Simulation summary

Task: estimate the AM05 result for brucite Mg(OH)2 [P-3m1].
Answer: incompressibility 45 GPa
When it is measured, the bulk modulus is 36.7 GPa (brucite (CdI2-type, trigonal), single crystal, 300 K, Brillouin spectroscopy).

Task: estimate the r2SCANh result for B2 CoAl [Pm-3m].
Answer: incompressibility 140 GPa
As measured, CoAl (Pm-3m) has a bulk modulus of 162 GPa.